Calculated properties

Ba2 Bi2 Mn2 O1 (P6_3/mmc) / DFT (r2SCAN) / mean atomic volume: 28.9 A^3/atom; vs experiment: volume 28.68 Å³/atom (diffraction)
K1 O3 V1 (C2/m), no spin / DFT (r2SCAN) / mean atomic volume: 15.8 A^3/atom; vs experiment: K1 O3 V1 (Pbcm): volume 15.87 Å³/atom (diffraction)
Cs2 Cu1 F6 (I4/mmm) / r2SCAN+rVV10 / mean atomic volume: 19.0 A^3/atom; vs experiment: Cs2 Cu1 F6 (Fm-3m): volume 19.41 Å³/atom (diffraction)
demartinite (K2SiF6) / DFT (r2SCAN) / mean atomic volume: 13.8 A^3/atom; vs experiment: volume 14.16 Å³/atom (diffraction)
Ag1 P1 U1 (P6_3/mmc) / DFT (PBE) / mean atomic volume: 20.1 A^3/atom
B1 N1 Ta3 (Pnma) / r2SCAN+rVV10 / mean atomic volume: 12.4 A^3/atom
Co1 Mn1 Pt1 Si1 (F-43m) / DFT (r2SCAN) / mean atomic volume: 13.0 A^3/atom
Cs2 La3 Sb1 Te4 (R-3m) / r2SCAN+rVV10 / mean atomic volume: 41.1 A^3/atom
Pd1 Sn1 Tm1 (P-62m) / DFT (PBE) / mean atomic volume: 21.5 A^3/atom
As1 Mg4 N6 P1 (Cm) / DFT (r2SCAN) / mean atomic volume: 11.4 A^3/atom
Fe1 Li2 O3 (R3) / r2SCAN+U / mean atomic volume: 8.6 A^3/atom
K1 Li1 O7 S2 (P2) / hybrid DFT (HSE06) / mean atomic volume: 16.8 A^3/atom
Pd1 Sb1 Sr2 (Fm-3m) / DFT (r2SCAN) / mean atomic volume: 29.1 A^3/atom
I9 K2 Ta3 (C2/m) / rev-vdW-DF2 / mean atomic volume: 35.8 A^3/atom
Ba1 O6 Ta2 (C2/m) / DFT (PBE) / mean atomic volume: 16.1 A^3/atom
Tl2Sn2S5 (C2/c) / DFT (PBE) / mean atomic volume: 30.7 A^3/atom; vs experiment: volume 25.97 Å³/atom (diffraction)